compound & space group & system & theory & remark & theoretical band gap [eV] & lab value \\
\hline
PbSiAs2 & R3m & at 3 GPa & r2SCAN+D3(BJ) & - & 0.00 & - \\
rhombohedral GaAlO3 & R3 & +0.75% (0001) biaxial strain & HSE06@PBE & - & 5.15 & GaAlO3 (alloy, R-3c): band gap = 6.45 eV (film, XPS energy-loss onset) \\
zinc-blende GaN & F-43m & on the lattice of AlN & PBE0 & - & 4.15 & unstrained GaN (cubic, F-43m): band gap = 3.3 eV \\
ceria (CeO2) & Fm-3m & - & r2SCAN meta-GGA & - & 2.16 & optical gap = 3.25 eV (from O 2p to Ce 4f states, at an unstated temperature, by diffuse reflectance) \\
orthorhombic Si2CGe & Pmn2_1 & -1.5% (001) biaxial strain & GFN1-xTB (tight binding) & - & 0.00 & - \\
tetragonal Sc2InN3 & I4/mmm & - & WC & - & 0.42 & - \\
trigonal CrTiNbN3 & P3m1 & - & optB88-vdW & - & 0.00 & - \\
rhombohedral MgZn2In2O6 & R3m & - & DFT (PBE) & - & 0.99 & - \\
orthorhombic Ba3ZrTi2O9 & Amm2 & - & PBE0 & - & 4.37 & - \\
monoclinic ordered Ge0.75Sn0.25O2 & P2/m & - & r2SCAN+rVV10 & - & 1.87 & - \\
β-InSe & - & +0.8% (0001) biaxial strain & GW (G₀W₀@PBE) & - & 0.76 & unstrained InSe (P63/mmc): band gap = 1.34 eV (12 K, photoluminescence) \\
Cd2InAlO5 & P63/mmc & - & HSE06@PBE & - & 1.76 & - \\
CsYCdSe3 & Cmcm & +3.6% shear strain between [010] and [001] & HSE06@PBE & - & 3.07 & CsYCdSe3 (Cmcm): optical gap = 2.54 eV (for light along the 11.1 Å axis, at an unstated temperature, by optical absorption, on a single crystal) \\
tetragonal NaZnAs & P4/nmm & - & revPBE & - & 0.38 & - \\
monoclinic Cs2SiSe3 & C2/m & - & GW (G₀W₀@PBE) & - & 3.80 & - \\
hexagonal WMoS2Se2 & P-6m2 & uniaxial strain ∥ [1-100]: +1.5% & GW (G₀W₀@PBE) & doubtful & 1.03 & WMoS2Se2 (alloy, P63/mmc): optical gap = 1.74 eV (nanostructure, UV-Vis absorbance) \\
tetragonal ordered In0.5Ga0.5Bi & P-4m2 & - & DFT (PBEsol) & - & 0.00 & - \\
tetragonal LuYTi2O6 & P4/mmm & same cell size and shape as LuYAl2O6 & r2SCAN meta-GGA & - & 0.00 & - \\
Rb5SeCl3 & P-62m & on the lattice of K5SeCl3 & HSE06@PBE & - & 1.65 & - \\
hexagonal Mn3Fe3SnGe & P-6m2 & pressurized to 10 GPa & DFT (PBEsol) & - & 0.00 & - \\
hexagonal ZrN & P6_3/mmc & -4.5% biaxial strain parallel to (0001), zero out-of-plane strain & r2SCAN meta-GGA & - & 0.00 & unstrained ZrN (NaCl type, Fm-3m): band gap = 0 eV (a metal, no gap) \\
orthorhombic CO2 & Ima2 & - & GLLB-SC & - & 10.92 & - \\
triclinic YSc2AlN4 & P1 & P1-type order, 50% pairs of dissimilar atoms & SCAN & - & 0.80 & - \\
tetragonal BaCaHf2O6 & I-42m & - & DFT (PBE) & - & 4.19 & - \\
TaVSe5 & I4mm & - & DFT (PBEsol) & - & 0.00 & - \\
trigonal ScIn3O6 & P-3m1 & uniaxial strain ∥ [11-20]: +1.6% & DFT (PBEsol) & - & 1.00 & - \\
monoclinic CrMnO4 & P2_1/m & uniaxial strain ∥ [001]: -1.6% & DFT (PBEsol) & - & 0.00 & - \\
orthorhombic Ba2ScNbO6 & Pmm2 & - & DFT (PBEsol) & - & 1.19 & - \\
T2-MgAl2C2 & - & - & GW (G₀W₀@PBE) & - & 2.37 & - \\
cubic perovskite YAlO3 & - & - & r2SCAN meta-GGA & - & 3.41 & - \\
trigonal Hf2Zr3TaN6 & P3m1 & - & AM05 & - & 0.00 & - \\
Mg2SnBr6 & - & 2D form, in-plane strain: +3%, biaxial & HSE06@PBE & - & 3.71 & - \\